- hexagonal molybdenum disulphide (P-6m2): HSE06+D3 volume per atom 18 Å³/atom; vs experiment: MoS2 (R3m): volume 17.68 Å³/atom (diffraction)
- tetragonal Ta4CoGe (P4/mcc): DFT (r2SCAN) bulk modulus B0 222 GPa
- Ta2WMo3N2 (P4mm): DFT (r2SCAN) D_calc 13.51 g/cm^3, E_hull (compound itself excluded from the hull) 21 meV per atom, density of states at the Fermi level 0.23 per eV per atom
- hexagonal Ba2YMgSb3 (P6_3/mmc), temperature: 600, bands: hse06, carriers: electrons, doping: 19: phonons at Γ and the response to a field (r2SCAN) AMSET input static dielectric constant ε0 33.3, effective polar phonon energy 16 meV
- rhombohedral AlSi2P (R3m): DFT-PBEsol E_f -0.2 eV per atom
- cubic Ba4As3 (I-43d): r2SCAN+rVV10 volume per atom 35 Å³/atom
- FeSnO3F (Amm2): r2SCAN+U volume per atom 12 Å³/atom
- tetragonal Ti3HgCd (I4mm): DFT-PBEsol E_f -0.1 eV per atom
- orthorhombic CsInO2 (Pna2_1): r2SCAN+rVV10 D_calc 5.56 g/cm^3, cohesive energy Ec 4.00 eV per atom
- monoclinic (NO)F·4HF (Cc), (011) surface: r2SCAN+rVV10 E_surf 0.2 J m⁻²
- monoclinic BaCaFeN2 (C2/m): DFT (r2SCAN) phonon mean free path at 50% cumulative lattice thermal conductivity at 300 K (BTE, r2SCAN) 61.2 nm, four-phonon (4ph) share of scattering among the phonons responsible for heat transport at 300 K from the Peierls–Boltzmann equation in r2SCAN 4.0 %
- monoclinic K2ZnSiS4 (C2/c), temperature: 300: Boltzmann equation in the hybrid HSE06 HSE06 mean relative line width of the phonon modes at 300 K from the Peierls-Boltzmann equation 10.50 %
- tetragonal Cu2BeSiSe4 (I-4): hybrid DFT (HSE06) calculated minimum direct band gap 2.37 eV
- rhombohedral HfTaW3Re (R3m): DFT (r2SCAN) total magnetic moment per atom 0.0 Bohr magnetons per atom
- NaAuO2 (I41/amd): hybrid DFT (HSE06) lattice thermal conductivity along the a axis at 300 K from the Boltzmann transport equation with HSE06 3.34 W/m-K, κ_lat along the b axis at 300 K from the phonon Boltzmann equation in HSE06 3.34 W/m-K, lattice thermal cond. κ_latt ∥ c (T = 300 K, HSE06, Boltzmann eq.) 5.76 W/m-K, HSE06 BTE mean free path Λ50 at 50% thermal conductivity accumulation at 300 K 25.3 nm, average isotopically pure lattice thermal conductivity at 300 K (BTE, HSE06) 4.15 W/m-K, τ_4ph⁻¹/τ_tot⁻¹ for heat-carrying phonons at T = 300 K (HSE06, Boltzmann equation) 15.1 %
- Ba4Re6O19 (I23), (111) surface: DFT (r2SCAN) E_surf 1.0 J m⁻²